Computed values

compound, space group, system, functional, calculated energy gap [eV], expt.
ordered NbW0.5Mo1.5, No. 35, -, HSE06 hybrid DFT, 0.00, -
ordered Sc0.5In0.5N, No. 166, +0.8% biaxial strain in the (0001) plane, r2SCAN meta-GGA, 2.32, -
NaCdPO4, No. 82, -, rVV10, 2.92, -
LaPd2Au4, No. 139, on the lattice of SrPd2Au4, HSE06 hybrid DFT, 0.00, -
RbHgAlF6, No. 149, -, HSE06 hybrid DFT, 5.28, -
ordered In0.5Al0.25Ga0.25S0.5Te0.25Se0.25, No. 6, -, HSE06 hybrid DFT, 1.75, -
4H-GaSe, -, -1% uniaxial strain along [1-100], HSE06+D3(BJ), 1.92, "GaSe (P63mc): band gap = 2.3 eV (film, 3 layers, 77 K, scanning tunnelling spectroscopy)"
InBN2, No. 115, -, r2SCAN+rVV10, 1.11, -
Hf2ZrRh, P4/mmm, -, HSE06 hybrid DFT, 0.00, -
BaTe, No. 160, -, SCAN+rVV10, 1.97, -
Na2AcLaSe4, P2/m, on the lattice of Na2AcYSe4, DD-RSH-CAM, 3.23, -
Ta4C2PS, No. 187, on the lattice of V4C2PS, optB88-vdW, 0.00, -
Al2GeTe, I-42d, -, B3LYP+SOC, 2.09, -
MgCd3Te4, P3m1, "+2% uniaxial strain along [1-100], other dimensions held", HSE06 hybrid DFT, 1.73, -
Cd2MnI5Cl, No. 8, "+3% uniaxial strain along [100], other dimensions held", HSE06 hybrid DFT, 3.06, -
Sc3GaC, No. 194, on the lattice of Sc3GaO, SOGGA, 0.00, -
Rb2PdC2, No. 164, on the lattice of K2PdC2, rMGGAC, 1.93, "Rb2PdC2 (P-3m1): optical gap = 2.77 eV (at the absorption edge's inflection point, at an unstated temperature, by diffuse reflectance, on a powder)"
TaAs, No. 109, "+1.5% uniaxial strain along [001], other dimensions held", HISS, 0.00, -
ZnSiO3, Amm2, -, HSE06 hybrid DFT, 4.86, -
LaAuS2, No. 51, -, HSE06 hybrid DFT, 0.71, -
Hg6SSe4Te, No. 156, on the lattice of Cd6SSe4Te, PBEsol+U, 0.00, -
Sr2CdAsSb, Cmc21, "+1.5% biaxial strain in the (010) plane, other dimensions held", DFT (PBEsol), 0.35, -
Ti4N, No. 221, on the lattice of Zr4N, LDA (VWN), 0.00, -
MgZnPbSnS4, P2/m, +1.2% uniaxial strain along [010], HSE06 hybrid DFT, 0.48, -